Simulation summary

rubidium mercury bromide (RbHgBr) (P4/nmm) / HSE06 hybrid DFT / formation energy from the elements: -1.1 eV/atom
copper mercury sulfide (Cu2HgS3) (Imm2) / r²SCAN, from the optical spectrum / intraband plasma frequency: 3.73 eV
platinum diselenide (R-3m) / r²SCAN+D4 / atomic volume: 23 Å3/atom [experiment: PtSe2 (P-3m1): volume = 20.18 Å³/atom (diffraction)]
KNi2Te2 (I4/mmm) / r²SCAN, for the best-conducting or the mean polarisation (remark: above a zero of ε1 at 0.86 eV that is too damped to count) / lowest plasmon energy ħω_p (highest-conductivity or averaged polarization): 14.34 eV
calcium rhodium silicide (CaRhSi2) (Cmcm) / anisotropic Eliashberg theory in PBEsol / anisotropic Eliashberg T_c: 4.6 K
LaBrCl (I4mm) / r²SCAN+rVV10 / theoretical electronic band gap: 0.0 eV
zinc telluride (P6422) / r²SCAN+rVV10 / ρ: 6.29 g cm⁻³ / decomposition energy ΔE_d (compound minus competing phases): 141 meV/atom / E_coh: 2.49 eV/atom [experiment: ZnTe (F-43m): cohesive energy = 2.28 eV per atom (heats of formation); ZnTe (zincblende, F-43m): density = 5.6 g/cm³ (300 K)]
LuThRh8B8 (P-4m2) / PBEsol, quasi-harmonic to first order / mean linear CTE (300–1000 K, PBEsol): 8.5 ppm/K / average linear thermal expansion coefficient at 300 K (PBEsol): 7.4 ppm/K / PBEsol Grüneisen parameter γ at 300 K: 1.86 / thermal pressure coefficient αK_T at 300 K (PBEsol): 5.55 MPa/K
RbHgGeF6 (C2/m) / HSE06 hybrid DFT / atomic volume: 21 Å3/atom
YGaSe3 (Cmc21) / derived from a calculation of effective masses (r²SCAN on HSE06+D3's structure, without spin-orbit coupling) / r2SCAN hole effective mass averaged in the layer plane: 1.27 m0
K2HfAs6O12 (R-3) / HSE06 hybrid DFT / theoretical minimum direct energy gap: 4.67 eV / theoretical band gap with SOC: 4.50 eV
Ho-Cu-Ag-In compound HoCuAgIn (F-43m) / r2SCAN meta-GGA / ρ: 9.73 g cm⁻³ / decomposition energy ΔE_d (compound minus competing phases): 46 meV/atom / DOS at E_F: 0.33 per eV per atom
rubidium hafnium nitride (RbHf2N3) (I4/mmm) / HSE06 hybrid DFT / theoretical electronic band gap: 2.4 eV
Fe-Ni-Sn compound FeNiSn4 (I422) / r2SCAN meta-GGA / ρ: 8.56 g cm⁻³ / decomposition energy ΔE_d (compound minus competing phases): 151 meV/atom / E_coh: 3.65 eV/atom / DOS at E_F: 0.43 per eV per atom
sodium scandium sulfide (NaScS2) (R-3m) / r2SCAN meta-GGA / ρ: 2.73 g cm⁻³ / decomposition energy ΔE_d (compound minus competing phases): -168 meV/atom / E_coh: 4.77 eV/atom
sodium magnesium tin sulfide (Na2MgSnS4) (P2/m) / r2SCAN meta-GGA / ρ: 3.27 g cm⁻³ / decomposition energy ΔE_d (compound minus competing phases): 3 meV/atom / E_coh: 3.55 eV/atom
Na8Ga26N25 (P3m1), wavelength: 633, thickness: 10 / r2SCAN meta-GGA / difference in %R between polarizations (λ = 633 nm): 8 points / volume-normalized absorption cross-section of a small spherical particle in water, averaged over λ = 400–700 nm: 9.7 μm² per μm³ / volume-normalized absorption cross-section of a small spherical particle in water, averaged over λ = 700–1350 nm: 33.1 μm² per μm³ / average interband ε_2 from 800 to 2500 nm: 10.6
sodium magnesium nickel oxide (Na2MgNi3O8) (C2/m) / r²SCAN+U / formation energy from the elements: -1.4 eV/atom
Ba2Mg2GeN4 (Ibam), temperature: 300, bands: hse06, carriers: electrons, doping: 19 / phonons at Γ and the response to a field (r²SCAN) / static permittivity entered in the AMSET transport calculation: 26.5 / effective PO phonon energy ħω_PO: 34 meV
calcium aluminum arsenide (Ca3Al2As4) (Pnnm) / r²SCAN+rVV10, averaged at 300 K / mean hole effective mass m_h*: 0.51 m0
GaPBr (P-3m1) / r²SCAN+rVV10 / electron DOS mass: 0.69 m0 / electron effective mass in the lightest direction: 0.16 m0 / interband spacing to the next-higher band at the electron band edge: 1.47 eV / m*_DOS,h: 1.60 m0 / effective hole mass m_h* along the direction of smallest mass: 0.54 m0 / effective hole mass m_h* along the direction of largest mass: 2.96 m0
ScRuSb (Pnma) / DFT (PBE) / atomic volume: 19 Å3/atom
Ba2GaGeN (P21/m) / r²SCAN+rVV10 / ρ: 5.39 g cm⁻³ / decomposition energy ΔE_d (compound minus competing phases): -38 meV/atom / E_coh: 4.06 eV/atom
Q-phase sodium niobate / r²SCAN+rVV10 / magnetization M: 0.0 μB per atom
thallium oxychloride (R-3m) / r²SCAN+rVV10 / atomic volume: 19 Å3/atom
magnesium platinum antimonide (Mg2PtSb) (F-43m) / r2SCAN meta-GGA / magnetization M: 0.0 μB per atom
fluorite-type barium chloride, window: 120 400 / DFT (PBEsol) / phonon frequency ω of the strongest Raman-active mode with 120 < ω < 400 cm⁻¹: 163 cm⁻¹ / Raman scattering efficiency of the strongest peak in the 120–400 cm⁻¹ range: 217.5 10⁻⁹ per cm and steradian / combined scattering efficiency of all Raman peaks from 120 to 400 cm⁻¹ (longitudinal optical phonons omitted): 217.5 10⁻⁹ per cm and steradian / integrated intensity of the strongest Raman peak between 120 and 400 cm⁻¹ relative to the whole spectrum: 100 % / highest zone-centre vibrational wavenumber excluding the longitudinal-optical (LO) shift: 163 cm⁻¹
MgTi2O2(AsO4)2 (P21/c) / r²SCAN with independent particles and HSE06's gap, at 589 nm / birefringence at 589 nm (if below the direct band gap): 0.171 / refractive index n at 589 nm (below the direct band gap): 1.92
Li2NbSbO6 (C2) / r2SCAN meta-GGA / ε_∞: 3.79 / frequency of the lowest-lying optic mode at the zone centre: 81 cm⁻¹ / highest Γ-point phonon frequency including LO–TO splitting: 752 cm⁻¹ / frequency of the softest polar mode: 81 cm⁻¹ / static birefringence: 1.91
SbTe (Fm-3m) / r2SCAN meta-GGA / ρ: 6.62 g cm⁻³ / decomposition energy ΔE_d (compound minus competing phases): 154 meV/atom / E_coh: 2.36 eV/atom / DOS at E_F: 0.60 per eV per atom
cadmium titanate (R3c) / r2SCAN meta-GGA / shear modulus μ: 67 GPa / Young's modulus: 176 GPa [experiment: CdTiO3 (perovskite, Pnma): shear modulus = 98 GPa (isotropic aggregate value)]
BiTeO3F (P21) / r²SCAN+D4 / formation energy from the elements: -1.5 eV/atom